Task: estimate the PET-OMat-S (machine-learned potential) result for Co2CuAl (P4/mmm).
Answer: bulk modulus 159 GPa

Q: What does r²SCAN give for MgPtNiIn (F-43m) (under 2 GPa)?
A: The a-axis length is 6.272 angstrom, the ρ is 10.58 g/cm3, the nearest-neighbor distance averaged over all atoms is 2.716 angstrom, the minimum first-shell distance around In is 2.716 angstrom, the maximum distance from In to its first-shell neighbors is 2.716 angstrom and the (V − V_0)/V_0 is -1.401 %.

Q: What does GGA-PBEsol give for zinc(II) sulfide (P3m1) (biaxial ε_∥ = -2.4%, (11-20) plane)?
A: The atomic volume is 18.7 Å3/atom.
Measurements on unstrained ZnS (4-layer polytype, P63mc) find a volume of 19.81 Å³/atom (diffraction).

Task: estimate the DFT-LDA result for WTe3Se8 (R-3m).
Answer: calculated energy band gap 0.00 eV

Q: What does MACE-MPA-0 (machine-learned potential) give for CaNb2Se6 (C2/m)?
A: The lowest zone-center optical phonon frequency (negative if imaginary) is -38.02 cm⁻¹.

Task: estimate the HSE result for Hf4TiVN4 (Cm).
Answer: enthalpy of formation -1.48 eV per atom

Task: estimate the PET-OMat-S (machine-learned potential) result for Ta4C3P (R-3m).
Answer: isotropic shear modulus μ (Hill approximation) 123.5 GPa, E_Hill 319.1 GPa, elastic stiffness coefficient c11 427.7 GPa, elastic stiffness coefficient c12 135.6 GPa, elastic stiffness coefficient c13 188.9 GPa and elastic stiffness coefficient c33 421.7 GPa

Task: estimate the PBEsol+DMFT result for YCo (Cmcm).
Answer: largest screened d-shell local moment in the paramagnetic phase 0.254 Bohr magnetons, largest instantaneous d-shell moment m_inst 1.459 Bohr magnetons and quasiparticle mass enhancement 1.415

Task: estimate the GGA-PBEsol result for Pb5Se4Te (I4/m).
Answer: elastic stiffness coefficient c33 128.4 GPa, elastic stiffness coefficient c44 15.85 GPa, Poisson's ratio ν_H in the Hill approximation 0.265, longitudinal sound velocity v_l (polycrystalline) 3.273 km s⁻¹, transverse acoustic velocity v_T in polycrystalline form 1.850 km s⁻¹ and Debye temperature derived from elastic moduli 198.4 K

Q: What does PET-OMAD-S (machine-learned potential) give for CuGaClBr3 (P1)?
A: The lowest zone-center optical phonon frequency (negative if imaginary) is 40.85 cm⁻¹.

Task: estimate the r²SCAN result for LuBiO2 (R-3m).
Answer: a-axis length 3.435 angstrom, lattice parameter c 20.72 angstrom, ρ 9.786 g/cm3, nearest-neighbor distance averaged over all atoms 2.285 angstrom, minimum first-shell distance around O 2.250 angstrom and maximum distance from O to its first-shell neighbors 2.390 angstrom

Q: What does PBEsol+DMFT give for ZnHfNbC (P2/m)?
A: The largest screened d-shell local moment in the paramagnetic phase is 0.119 Bohr magnetons, the largest instantaneous d-shell moment m_inst is 1.709 Bohr magnetons and the quasiparticle mass enhancement is 1.045.

Task: estimate the GGA-PBEsol result for Ni9ZnSb2 (P4/mmm).
Answer: atomic volume 11.9 Å3/atom

Q: What does HSE give for K2NaUF6 (Fm-3m)?
A: The magnetic moment per atom is 0.30 μB/atom.

Task: estimate the HSE06+D3(BJ) result for oxammite (C2H10N2O5) (under 2 GPa) (remark: doubtful).
Answer: m_h* (harmonic average over directions) 4.255 m₀

Task: estimate the DFT-LDA result for Rb2MnI4 (I4/mmm) (remark: not the ground state).
Answer: magnetic moment per atom 0.71 μB/atom

Task: estimate the r²SCAN result for Ti2Ru2CoCuAl2 (I-4).
Answer: atomic volume 13.3 Å3/atom

Task: estimate the GGA-PBEsol result for InGa6As7 (R3m).
Answer: enthalpy of formation -0.28 eV per atom

Q: What does SCAN give for AgSn (Cmmm)?
A: The atomic volume is 23.6 Å3/atom.

Q: What does rev-vdW-DF2 give for C2GeSi (R3m)?
A: The atomic volume is 12.1 Å3/atom.

Task: estimate the PET-MAD-S 1.6 (machine-learned potential) result for Sr2PtLi (R3m).
Answer: elastic stiffness coefficient c44 8.12 GPa, Poisson's ratio ν_H in the Hill approximation 0.284, longitudinal sound velocity v_l (polycrystalline) 2.876 km s⁻¹, transverse acoustic velocity v_T in polycrystalline form 1.579 km s⁻¹ and Debye temperature derived from elastic moduli 163.5 K

Q: What does SevenNet-0 (machine-learned potential) give for Fe6CoPt2Rh (P4mm) (remark: without LO-TO splitting)?
A: The top zone-centre optical mode is 269 cm⁻¹.

Task: estimate the rev-vdW-DF2 result for K2TiN2 (P-3m1).
Answer: calculated energy band gap 0.00 eV

Q: What does r2SCAN+D3(BJ) give for beta-vanadia (P21/m)?
A: The a-axis length is 6.257 angstrom, the unit-cell parameter b is 3.549 angstrom, the lattice parameter c is 7.040 angstrom, the ρ is 3.864 g/cm3, the nearest-neighbor distance averaged over all atoms is 1.698 angstrom and the cell angle beta (conventional cell) is 90.32 °.
In the lab, it shows a = 7.114 Å (beta, monoclinic high-pressure polymorph, powder, crystal structure data from earlier work, on the paper's own axes). In the lab, V2O5 (shcherbinaite, Pmmn) shows a density of 3.36 g/cm³ (synthetic).

Task: estimate the r²SCAN result for Co2Si3Ge (Pn-3m).
Answer: atomic volume 13.0 Å3/atom

Q: What does DFT-LDA give for SrCaZr3O8 (Cm)?
A: The calculated energy band gap is 3.76 eV.

Q: What does r²SCAN give for Cu4CdHgBr8 (Amm2)?
A: The m_h* (harmonic average over directions) is 0.780 m₀.

Task: estimate the r²SCAN result for Al4ZrHfO10 (Amm2).
Answer: ρ 5.048 g/cm3, nearest-neighbor distance averaged over all atoms 1.879 angstrom, a-axis length 10.23 angstrom, unit-cell parameter b 3.633 angstrom, lattice parameter c 9.521 angstrom and average distance from the Hf site to its 6 nearest neighbors 2.072 angstrom

Task: estimate the HSE result for LaCr2Si2 (I4/mmm) (remark: not the ground state; doubtful: it includes the strain energy of another functional's geometry).
Answer: enthalpy of formation -0.37 eV per atom

Task: estimate the r2SCAN+D4 result for CB4Cl6O (R3m) (under 1 GPa).
Answer: atomic volume 19.8 Å3/atom
In the lab, CB4Cl6O (R3m) at ambient pressure shows a volume of 22.69 Å³/atom (292 K, diffraction).

Q: What does PET-OMat-S (machine-learned potential) give for V5Mo2 (I4/mmm)?
A: The lowest zone-center optical phonon frequency (negative if imaginary) is 60.26 cm⁻¹.

Q: What does B3PW91 give for MgCdHgS3 (C2221) (remark: doubtful: it includes the strain energy of another functional's geometry)?
A: The ΔE relative to the Imm2 configuration is -0.273 meV/atom.